Simulation summary

CaGeBr4 (C2) by r2SCAN+rVV10 → mean atomic volume 31 Å^3/atom
monoclinic CaBaTl2Cl6 (P2_1/c, no. 14) by r2SCAN+rVV10 → mean atomic volume 31 Å^3/atom
Cr4GaC2S (P-6m2) by r²SCAN → mean atomic volume 12 Å^3/atom
monoclinic GaIn3Pt2Ca2 (Cm, no. 8) by r²SCAN → mean atomic volume 22 Å^3/atom
triclinic C10H28Cl2N2O2S2 (P-1, no. 2) by r2SCAN+rVV10 → mean atomic volume 9 Å^3/atom [observed: volume 9.51 Å³/atom (296 K, diffraction)]
monoclinic diamminecadmium chloride (C2/m, no. 12) by r2SCAN+rVV10 → mean atomic volume 12 Å^3/atom
hexagonal Ga9Ir2Ba (P6/mmm, no. 191) by r²SCAN → mean atomic volume 19 Å^3/atom
orthorhombic Al4PdNiSr2 (Amm2, no. 38) by r²SCAN → mean atomic volume 22 Å^3/atom
CsPbBr3 (P4/mbm) by r2SCAN+rVV10 → mean atomic volume 40 Å^3/atom [observed: CsPbBr3 (Pnma): volume 39.83 Å³/atom (diffraction)]
BaCaNi4Ge2 (P-6m2) by r²SCAN → mean atomic volume 19 Å^3/atom
PdCuZnGa (F-43m) by r²SCAN → mean atomic volume 14 Å^3/atom
tetragonal Ca4SiAs (P4/mmm, no. 123) by r²SCAN → mean atomic volume 29 Å^3/atom
cubic Mn3CaTl4F12 (Im-3m, no. 229) by r2SCAN+U → mean atomic volume 16 Å^3/atom
YCuAu (Cmcm) by r²SCAN → mean atomic volume 20 Å^3/atom
orthorhombic SnAuCu14 (Amm2, no. 38) by r²SCAN → mean atomic volume 13 Å^3/atom
monoclinic Np2CrCl8 (C2/m, no. 12) by r2SCAN+U+rVV10 → mean atomic volume 26 Å^3/atom
tetragonal ZnPt2Co (I4/mmm, no. 139) by r²SCAN → mean atomic volume 14 Å^3/atom
monoclinic RuAg2O2F4 (C2/m, no. 12) by r2SCAN+rVV10 → mean atomic volume 14 Å^3/atom
trigonal MoW2TlO8 (P-3m1, no. 164) by r2SCAN+U → mean atomic volume 18 Å^3/atom
Ti2NbO6 (P-31m) by r2SCAN+U → mean atomic volume 11 Å^3/atom
orthorhombic MgSr3Br8 (C222, no. 21) by r2SCAN+rVV10 → mean atomic volume 37 Å^3/atom
tetragonal Au6LaSi2 (P4/mmm, no. 123) by r²SCAN → mean atomic volume 19 Å^3/atom
tetragonal Bi4Au5Cu (I4, no. 79) by r²SCAN → mean atomic volume 23 Å^3/atom
tetragonal Ni14MoTa (P4/mmm, no. 123) by r²SCAN → mean atomic volume 11 Å^3/atom
trigonal PdAg6F8 (P-31m, no. 162) by r²SCAN → mean atomic volume 15 Å^3/atom
Sb2XeF12 (P21) by r2SCAN+rVV10 → mean atomic volume 16 Å^3/atom
tetragonal Rh5Ni4 (I4/mmm, no. 139) by r²SCAN → mean atomic volume 13 Å^3/atom
monoclinic NpNaRb2O4 (P2/m, no. 10) by r2SCAN+U → mean atomic volume 17 Å^3/atom
tetragonal HfLa2N2Te2 (I4/mmm, no. 139) by r²SCAN → mean atomic volume 23 Å^3/atom
orthorhombic Ga5MnV (Cmmm, no. 65) by r²SCAN → mean atomic volume 15 Å^3/atom
EuP6N12H4 (Fmm2) by r²SCAN → mean atomic volume 11 Å^3/atom
orthorhombic Zn5Pd6Zr (Cmmm, no. 65) by r²SCAN → mean atomic volume 15 Å^3/atom